Simulation summary

## MoReS4 [No. 187], at the lattice parameters of MoReSe4
r2SCAN+rVV10 results
calculated electronic band gap: 0.00 eV

## La2ScGaO6 [No. 14]
DFT-PBEsol results
calculated electronic band gap: 4.29 eV

## open-framework Si (Si24) [No. 63], +1.5% equibiaxial strain in (100)
DFT-PBEsol results
calculated electronic band gap: 0.44 eV
measured: unstrained Si (Cmcm): band gap = 1.29 eV (powder, optical absorption edge)

## Na2NiAlF7 [No. 74], under +2.4% shear between [100] and [001]
DFT-HSE06 results
calculated electronic band gap: 6.33 eV